Q: What does vdW-DF-cx give for C12A7 (I-4, tetragonal)?
A: The volume is 14.6 A^3/atom.

Measurements on ZnGeAs2 (I-42d) find a volume of 22.40 Å³/atom (diffraction).
Task: estimate the rev-vdW-DF2 result for chalcopyrite zinc germanium arsenide.
Answer: volume 23.0 A^3/atom

Experimentally, FeCr2S4 (Fd-3m) has a volume of 17.85 Å³/atom (diffraction).
Q: What does revPBE give for spinel iron chromium sulfide (Fd-3m, cubic)?
A: The volume is 17.9 A^3/atom.

Q: What does vdW-DF2 give for Sc5Ga3 (P6_3/mcm, hexagonal)?
A: The volume is 22.0 A^3/atom.

Experimentally, RuS2 (Pa-3) has a volume of 14.72 Å³/atom (diffraction).
Q: What does r²SCAN+rVV10 give for pyrite-type RuS2 (Pa-3)?
A: The volume is 14.8 A^3/atom.

Experimentally, WB2 (P63/mmc) has a volume of 8.91 Å³/atom (diffraction).
Task: estimate the r²SCAN+D3 result for hP12-tungsten diboride (P6_3/mmc, hexagonal).
Answer: volume 9.0 A^3/atom

In experiments on NaLuS2 (R-3m), the volume is 21.69 Å³/atom (300 K, diffraction).
Task: estimate the DFT (LDA) result for sodium lutetium sulfide (R-3m, rhombohedral).
Answer: volume 20.3 A^3/atom

In experiments on K4Si23 (Pm-3n), the volume is 20.24 Å³/atom (diffraction).
Q: What does vdW-DF-cx give for K4Si23 (Pm-3n, cubic)?
A: The volume is 20.1 A^3/atom.

Measurements on Ca5(PO4)3F (P63/m) find a volume of 12.52 Å³/atom (diffraction).
Q: What does vdW-DF3-opt2 give for apatite calcium fluoride phosphate?
A: The volume is 12.4 A^3/atom.

Experiment gives SrAl2O4 (P21) a volume of 13.71 Å³/atom (diffraction).
Task: estimate the rev-vdW-DF2 result for strontium aluminate (P2_1, monoclinic).
Answer: volume 13.8 A^3/atom

Task: estimate the r²SCAN+D4 result for L21 Ni2ZrAl.
Answer: volume 14.0 A^3/atom

As measured, Li2In2GeSe6 (Cc) has a volume of 25.68 Å³/atom (296 K, diffraction).
Q: What does r²SCAN+rVV10 give for Li2In2GeSe6 (Cc)?
A: The volume is 25.8 A^3/atom.